Simulation summary

Calculations on Hf2ZrNbS8 (No. 115) with DFT-PBEsol (remark: doubtful: the result may have an error that comes from the set-up or the analysis) yield an average distance from the S site to the atoms in its nearest-neighbour shell of 2.858 Å.
Calculations on LaZn2 (P6/mmm) with DFT-PBEsol yield a density of states within about 0.2 eV of the Fermi energy of 0.788 states/eV per atom and an average electron speed at the Fermi level of 4.264 10⁵ m/s.
Calculations on ordered Hf0.25Zr0.75O2 (No. 115) (+1.5% (001) biaxial strain) with MACE-MPA-0+D3(BJ) (machine-learned potential) yield a volume per atom of 11.7 Å3/atom.
Calculations on ZnSbBiS (No. 129) (at 3 GPa) with DFT-PBEsol yield a density of states within about 0.2 eV of the Fermi energy of 0.186 states/eV per atom.
In the lab, Cu (Fm-3m) shows a bulk modulus of 140 GPa (fcc). With DFT-PBEsol, we obtain for Cu (Fm-3m) a bulk elastic modulus of 166 GPa.
With PET-OMAD-S (machine-learned potential), we obtain for K3Ag3Bi2 (No. 187) a volume per atom of 30.3 Å3/atom.
With SevenNet-0 (machine-learned potential), we obtain for La2ScTiO6 (No. 123) (at 6 GPa) a volume per atom of 12.4 Å3/atom.
With PBE+D3(BJ), we obtain for ordered In0.5Ga0.5Se0.5Te0.5 (No. 160) a lowest zone-center optical phonon frequency (negative if imaginary) of 43.05 1/cm.
Calculations on ordered Mg0.5Zn0.5SnO3 (No. 146) with SevenNet-l3i5 (machine-learned potential) yield an elastic stiffness coefficient c44 of 41.82 GPa, a VRH Poisson's ratio of 0.323, a polycrystalline P-wave velocity of 6.039 km s⁻¹, a shear sound speed (polycrystalline) of 3.085 km s⁻¹ and a θD from the mean sound velocity of 451.6 K.
With DFT-PBEsol, we obtain for orthorhombic KNbO3 (shear strain of +1.5% between the [100] and [010] directions) a strain energy Es of 0.822 meV/atom and a shear stress σs of 1.365 GPa.
When NaOH (P21/m) is measured, the volume is 10.98 Å³/atom (diffraction). Calculations on α-NaOH with PET-OMat-S (machine-learned potential) yield a volume per atom of 11.3 Å3/atom.
With HSE06@PBE, we obtain for a nanosheet of PtTe2 (in-plane strain: +2%, biaxial) a VBM depth below vacuum of 5.14 eV.
Calculations on ordered Cd0.5Zn0.5S (No. 156) (uniaxially strained by +0.75% along [1-100]) with DFT-PBE yield a hole effective mass (harmonic mean over directions) of 0.417 m_e, a strain energy Es of 0.170 meV/atom and a stress along the uniaxial loading direction (positive for tension) of 0.452 GPa.
Calculations on TeSe (No. 123) (uniaxially strained by -0.75% along [110]) with DFT-PBEsol yield a volume per atom of 26.2 Å3/atom.
Calculations on rocksalt InN (No. 225) (same cell size and shape as HfN) with DFT-PBE (remark: doubtful) yield an elastic stiffness coefficient c11 of 442.5 GPa, a VRH Poisson's ratio of 0.285 and a polycrystalline P-wave velocity of 6.937 km s⁻¹.
With DFT-PBE, we obtain for MgScGaO4 (No. 160) (ε = +4.5% along [0001], all other strain components zero) a conduction-band effective mass of 0.39 m_e.